We ran GFN1-xTB (tight binding) on ordered Ge0.75Si0.25 (P-3m1, #164) ((11-20)-plane biaxial strain: +2%) (remark: without LO-TO splitting) and found that its highest phonon wavenumber at q = 0 (without LO–TO splitting) is 313 cm^-1.
When ZnSnPAs (P3m1, #156) is calculated with DFT-PBEsol, the elastic stiffness coefficient c44 is 21.49 GPa.
When cubic CsO4Cl (uniaxial [110] strain of +0.5%) is calculated with DFT-PBE, the crystallographic density D_x is 2.916 g/cm^3, the mean NN distance is 1.790 Å, the smallest first-neighbour distance of chlorine is 1.466 Å and the maximum distance from Cl to its first-shell neighbors is 1.467 Å. Experimentally, unstrained CsO4Cl (Pnma) has a density of 3.327 g/cm³ (298 K).
When In4NP3 (R3m, #160) is calculated with DFT-r2SCAN, the volume per atom is 23.1 A^3/atom.
When ScAlN2 (P4/mmm) (-1% biaxial strain in the (110) plane) is calculated with r2SCANh, the calculated direct band gap is 1.802 eV.
When Cd2I3Cl (R-3m) (+1.6% biaxial strain in the (0001) plane) is calculated with PBEsol+D3(BJ), the hole effective mass (harmonic mean over directions) is 0.653 mₑ.
When W3MoO12 (R-3) (+1% biaxial strain in the (11-20) plane) is calculated with PET-OMAD-S (machine-learned potential), the volume per atom is 13.6 A^3/atom.
When B2AlP2As (P3m1, #156) (uniaxial [0001] strain of +2.4%) is calculated with DFT-PBE, the strain energy per atom is 7.070 meV atom⁻¹ and the uniaxial stress (+ tensile, − compressive) is 6.245 GPa.
When L12 LuAl3 is calculated with DFT-PBEsol, the Hill-averaged Poisson ratio is 0.180, the longitudinal sound velocity v_l (polycrystalline) is 5.483 km s⁻¹, the speed of sound (shear waves, polycrystal) is 3.425 km s⁻¹ and the Debye temperature from elastic constants is 430.1 K.
We ran MACE-MPA-0 (machine-learned potential) on rocksalt ZrN (uniaxial [001] strain of +0.75%) (remark: without LO-TO splitting) and found that its highest phonon wavenumber at q = 0 (without LO–TO splitting) is 414 cm^-1.
We ran PET-MAD-S 1.6+D3(BJ) (machine-learned potential) on cubic CsPbBr3 (Pm-3m, #221) and found that its volume per atom is 41.1 A^3/atom. Measurements on it find a volume of 40.45 Å³/atom (diffraction).
We ran DFT-PBEsol on pyrite-type MgTe2 (remark: doubtful) and found that its ε(0) is 14.7.